formula  symmetry  system  functional  remark  atomic volume [Å3/atom]  experimental value
Ni₂CuO₄  Fd3̄m  -  PBE+U  -  10  -
Sn₂Cu₃Ag₃  Pm  -  PBEsol  -  16  -
MoWGe₂Si₂  Amm2  +1% biaxial strain in the (001) plane  PET-MAD-S 1.6 (machine-learned potential)  -  14  -
KCsGe₂Br₆  Pm  -2% uniaxial strain along [100]  r2SCAN+D3(BJ)  -  35  -
AlInO₂  R3̄m  -  r²SCAN  -  12  -
SiO2  P6222  +2% biaxial strain in the (11-20) plane  non-SCC DFTB (tight binding)  -  13  unstrained SiO2 (P6222): volume = 13.23 Å³/atom (diffraction)
NiTiSi₂  P4/mmm  +1.6% uniaxial strain along [001]  PBEsol  -  13  -
Hf₂BiKO₆  Amm2  at 8 GPa  PET-OMAD-S (machine-learned potential)  -  13  -
GaAl₅P₆  P31m  -  PET-OMat-S (machine-learned potential)  -  21  -
WC-type niobium nitride  P6̄m2  at 4 GPa  PBE  -  11  NbN (P-6m2) at ambient pressure: volume = 10.44 Å³/atom (diffraction)
NiMo₃Ti₂  Cm  -  PBE  -  15  -
Ga₃InN₃Sb  P3m1  -1.5% biaxial strain in the (0001) plane  rev-vdW-DF2  -  16  -
Mo₃WS₈  Imm2  -0.75% biaxial strain in the (010) plane  PBE+D3(BJ)  -  17  -
B2 rubidium iodide  -  -  PET-OMat-S (machine-learned potential)  -  45  RbI (Fm-3m): volume = 49.21 Å³/atom (diffraction)
wurtzite cadmium selenide  P6₃mc  -1% uniaxial strain along [0001]  LDA  -  27  unstrained CdSe (P63mc): volume = 28.05 Å³/atom (diffraction)
aluminum selenide  P3̄m1  -  PBE+D3(BJ)  -  21  Al2Se3 (Cc): volume = 24.63 Å³/atom (diffraction)
ScZn₂CuSe₄  I4̄2m  -1% biaxial strain in the (001) plane  optB86b-vdW  -  24  -
rock-salt RbH  Fm-3m  -  PBE  -  28  volume = 27.35 Å³/atom (298 K, diffraction)
tellurium-I  -  -  PET-OMAD-S+D3(BJ) (machine-learned potential)  doubtful  30  volume = 34.00 Å³/atom (diffraction)
Al₆PAs₃Sb₂  Cm  -  PET-OMAD-S (machine-learned potential)  -  24  -
RuLaBa₂O₆  R3̄  -  MACE-MPA-0 (machine-learned potential)  not the ground state  16  RuLaBa2O6 (P-1): volume = 15.59 Å³/atom (diffraction)
Zr₄C₃N  Pm3̄m  -  PBEsol  -  12  -
TiNbAlC  P-3m1  -1.2% uniaxial strain along [1-100]  PBE  -  14  -
PtTi₃Si₄  Pm  +1.5% biaxial strain in the (001) plane  PBEsol  -  15  -
NbTiN₂  P4/mmm  +1.6% uniaxial strain along [001]  PBE  -  10  -
PdMnTe₂  P3̄m1  -0.5% uniaxial strain along [0001]  PBEsol  -  21  -
NiMn₂Cs₃O₆  P1  -  PBE+U  -  20  -
HgNaCl₂  P4/mmm  -  AM05  -  25  -
AlIn₃P₂As₂  Pmm2  Pmm2 order  r²SCAN  -  26  -
Al₂PAs  R3m  +3% biaxial strain in the (0001) plane  PET-OMat-S (machine-learned potential)  -  23  -
PdSr₂O₃  Immm  -0.75% biaxial strain in the (100) plane  MACE-MPA-0 (machine-learned potential)  -  15  unstrained PdSr2O3 (Immm): volume = 15.10 Å³/atom (diffraction)
Fe₆ZrSi₆  Cmmm  -  PET-OMat-S (machine-learned potential)  -  12  -